Crystal  Symmetry  System  Method  Calculated band gap [eV]  observed
tetragonal SrAl2Te4  I422, tetragonal  -1.5% isotropic strain within the (001) plane  hybrid DFT (HSE06)  2.19  -
rhombohedral Al2NP  R3m, rhombohedral  same cell size and shape as Ga2NP  DFT (PBEsol)  0.00  -
orthorhombic Cd2SnO4  Pbam, orthorhombic  -  rev-vdW-DF2  0.58  -
tetragonal ordered Mg0.5Zn0.5O  P4/mmm, tetragonal  [110] axis strained uniaxially by +1.5%  B3LYP  3.75  Mg0.5Zn0.5O (alloy, P63mc): band gap 4.5 eV (film)
monoclinic ordered ScAl0.25Ga0.75  Cm, monoclinic  at a pressure of 5 GPa  DFT (r2SCAN)  0.00  -
hexagonal Sc3Sn  P63/mmc, hexagonal  same cell size and shape as Ti3Sn  hybrid DFT (HSE06)  0.00  -
orthorhombic ordered Ge0.75Si0.25O2  Immm, orthorhombic  same cell size and shape as Sn3SiO8  PBEsol+D3(BJ)  0.00  -
monoclinic Sc6Bi2SbS3  C2/m, monoclinic  uniaxially strained by +1.6% along [010], zero transverse strain  HISS  0.00  -
Pt5GaP  P4/mmm  -  HSEsol  0.00  -
tetragonal PtZnC4N4  P42/mcm, tetragonal  -  HISS  6.14  -
hexagonal Nb4RuAlN2  P-6m2, hexagonal  -  HISS  0.00  -
rhombohedral YNi2In  R-3m, rhombohedral  -  hybrid DFT (HSE06)  0.00  -
rhombohedral BaCaPBr  R3m, rhombohedral  same cell size and shape as BaCaPCl  ωB97X  6.53  -
CsAlSe2  C2/c  -  GW (G0W0 from HSE06)  4.76  -
NbO  P4/nmm  on the lattice of VO  optPBE-vdW  0.00  unstrained NbO (NaCl type, Pm-3m): band gap 0 eV (a metal, no gap)
Sr2PtH4  I4/mmm  -  optB88-vdW  1.13  -
monoclinic CsRbH4N2  Pm, monoclinic  +3% isotropic strain within the (001) plane  hybrid DFT (HSE06)  3.23  -
rhombohedral ScI3  R-3, rhombohedral  -1.5% isotropic strain within the (0001) plane  DFT-LDA  1.58  -
MoN  P-62m  -  hybrid DFT (HSE06)  0.00  MoN (P63mc): band gap 0 eV (a metal, no gap)
tetragonal TaTiW4Mo2  P-4m2, tetragonal  -  hybrid DFT (HSE06)  0.00  -
Pb2AlTaO6  Fm-3m  -  GW (G0W0 from r²SCAN)  3.52  -
monoclinic Sc4HfTiIr6  C2/m, monoclinic  -0.5% isotropic strain within the (100) plane  HSEsol  0.00  -
monoclinic ScBiO3  Cc, monoclinic  +3% isotropic strain within the (100) plane  hybrid DFT (HSE06)  3.95  -
monoclinic CuPtAg4  C2/m, monoclinic  -  HISS  0.00  -
tetragonal Mn4Al3Si  P4/mmm, tetragonal  +1.5% isotropic strain within the (001) plane  PBEsol+SOC  0.00  -
orthorhombic ordered W0.5Mo1.5Ta  Cmm2, orthorhombic  -  WC  0.00  -
tetragonal RbGaTe2  I4/mcm, tetragonal  -  hybrid DFT (HSE06)  1.66  -
Au5SiP  P4/mmm  -  HSEsol  0.00  -
tetragonal Ag2HgSiO4  I-42m, tetragonal  -  BLYP  0.00  -
trigonal CaBeAsH  P3m1, trigonal  same cell size and shape as SrBeAsH  DSH  2.32  -
rhombohedral InAl4P3N2  R3m, rhombohedral  -  hybrid DFT (HSE06)  0.00  -
NaO3  P21  +0.5% uniaxial strain along [001]  DFT-LDA  0.00  -